First-principles data

When Al4 Co1 La1 in Pmma, no. 51 is calculated with GGA-PBEsol, the unit cell dimension a is 7.627 Å, the cell length b is 4.027 Å, the c-axis length is 6.924 Å, the density ρ is 4.775 g/cm3, the ⟨d_NN⟩ is 2.535 Å and the shortest Co–neighbor distance in the first coordination shell is 2.293 Å. Experimentally, it has a = 7.701, b = 4.082, c = 7.023 Å (diffraction, on the paper's own axes) and a density of 4.61 g/cm³ (orthorhombic).

When Ag1 F6 Pd1 Rb2 in I4/mmm, no. 139 ([001] axis strained uniaxially by -3%) is calculated with GGA-PBEsol, the unit cell dimension a is 6.158 Å, the c-axis length is 8.411 Å, the density ρ is 5.198 g/cm3, the ⟨d_NN⟩ is 2.259 Å and the mean transverse normal strain is 0.768 %.

We ran r2SCAN meta-GGA on Al1 Cu2 Ir1 in R3m, no. 160 (P = 2.5 GPa) and found that its unit cell dimension a is 4.104 Å, its c-axis length is 20.74 Å, its density ρ is 11.40 g/cm3, its ⟨d_NN⟩ is 2.458 Å, its shortest Al–neighbor distance in the first coordination shell is 2.441 Å and its longest center-to-vertex distance in the Al coordination polyhedron is 2.919 Å.

We ran GGA-PBEsol on Cr1 Mo2 N4 V1 in P-6m2, no. 187 and found that its unit cell dimension a is 2.753 Å, its c-axis length is 10.90 Å, its density ρ is 8.142 g/cm3, its ⟨d_NN⟩ is 2.060 Å, its shortest Cr–neighbor distance in the first coordination shell is 2.016 Å and its longest center-to-vertex distance in the Cr coordination polyhedron is 2.016 Å.

When FeCo3 in Cmmm (+2.25% uniaxial strain along [001]) is calculated with GGA-PBEsol, the unit cell dimension a is 4.969 Å, the cell length b is 6.857 Å, the c-axis length is 2.537 Å, the density ρ is 8.939 g/cm3, the ⟨d_NN⟩ is 2.468 Å and the shortest Fe–neighbor distance in the first coordination shell is 2.468 Å.

We ran GGA-PBEsol on As1 Ga3 In2 N4 in P1, no. 1 ([001] axis strained uniaxially by +2.4%) and found that its unit cell dimension a is 4.940 Å, its cell length b is 5.901 Å, its c-axis length is 6.126 Å, its density ρ is 6.350 g/cm3, its ⟨d_NN⟩ is 2.055 Å and its shortest As–neighbor distance in the first coordination shell is 2.375 Å.

When ordered Ge0.75Si0.25 in R3m, no. 160 (ε_biax = +2.4% in the (11-20) plane) is calculated with GGA-PBEsol, the unit cell dimension a is 4.038 Å, the c-axis length is 19.92 Å, the density ρ is 4.436 g/cm3, the ⟨d_NN⟩ is 2.447 Å, the shortest Si–neighbor distance in the first coordination shell is 2.439 Å and the longest center-to-vertex distance in the Si coordination polyhedron is 2.470 Å.

We ran GGA-PBEsol on Na6LiAgS4 in C2/m (+1% biaxial strain in the (010) plane) and found that its unit cell dimension a is 14.18 Å, its cell length b is 6.732 Å, its c-axis length is 6.445 Å, its density ρ is 2.291 g/cm3, its ⟨d_NN⟩ is 2.554 Å and its shortest Na–neighbor distance in the first coordination shell is 2.746 Å.

When ordered In0.5Al0.5Bi in R-3m, no. 166 ([0001] axis strained uniaxially by +1.5%) is calculated with GGA-PBE, the unit cell dimension a is 4.236 Å, the c-axis length is 22.63 Å, the density ρ is 7.931 g/cm3, the ⟨d_NN⟩ is 3.022 Å, the shortest Al–neighbor distance in the first coordination shell is 2.951 Å and the longest center-to-vertex distance in the Al coordination polyhedron is 2.951 Å.

When Cd1 S3 Zn2 in R3, no. 146 (ε_biax = +1% in the (0001) plane) is calculated with GGA-PBE, the unit cell dimension a is 6.926 Å, the c-axis length is 19.37 Å, the density ρ is 4.203 g/cm3, the ⟨d_NN⟩ is 2.398 Å, the shortest Zn–neighbor distance in the first coordination shell is 2.348 Å and the longest center-to-vertex distance in the Zn coordination polyhedron is 2.431 Å.

We ran GGA-PBE on Ga2Al2GeO8 in Cm (+0.8% biaxial strain in the (001) plane) and found that its unit cell dimension a is 12.25 Å, its cell length b is 3.019 Å, its c-axis length is 9.372 Å, its density ρ is 4.616 g/cm3, its ⟨d_NN⟩ is 1.848 Å and its shortest Al–neighbor distance in the first coordination shell is 1.780 Å.

When ordered In0.25Al0.75As in R3m, no. 160 (ε_biax = -0.8% in the (0001) plane) is calculated with GGA-PBE, the unit cell dimension a is 4.097 Å, the c-axis length is 40.70 Å, the density ρ is 4.170 g/cm3, the ⟨d_NN⟩ is 2.495 Å, the shortest In–neighbor distance in the first coordination shell is 2.590 Å and the longest center-to-vertex distance in the In coordination polyhedron is 2.666 Å.

When Hf3 Sc1 Si8 Ti4 in Pm, no. 6 (ε_biax = +1.6% in the (001) plane) is calculated with GGA-PBEsol, the unit cell dimension a is 6.825 Å, the cell length b is 3.728 Å, the c-axis length is 10.11 Å, the density ρ is 6.437 g/cm3, the ⟨d_NN⟩ is 2.529 Å and the shortest Hf–neighbor distance in the first coordination shell is 2.660 Å.

We ran GGA-PBEsol on Li2 O6 W1 Zr1 in R3, no. 146 (ε_biax = -0.5% in the (0001) plane) and found that its unit cell dimension a is 5.140 Å, its c-axis length is 13.91 Å, its density ρ is 6.023 g/cm3, its ⟨d_NN⟩ is 1.945 Å, its shortest O–neighbor distance in the first coordination shell is 1.864 Å and its longest center-to-vertex distance in the O coordination polyhedron is 2.311 Å.

We ran r2SCAN meta-GGA on Cu2 In3 Sn1 in Amm2, no. 38 and found that its unit cell dimension a is 4.406 Å, its cell length b is 3.272 Å, its c-axis length is 17.37 Å, its density ρ is 7.830 g/cm3, its ⟨d_NN⟩ is 2.825 Å and its shortest Sn–neighbor distance in the first coordination shell is 2.930 Å.

We ran PBE+D3(BJ) on WMo3S8 in Imm2 and found that its unit cell dimension a is 3.150 Å, its cell length b is 24.16 Å, its c-axis length is 5.456 Å, its density ρ is 5.823 g/cm3, its ⟨d_NN⟩ is 2.400 Å and its shortest Mo–neighbor distance in the first coordination shell is 2.399 Å.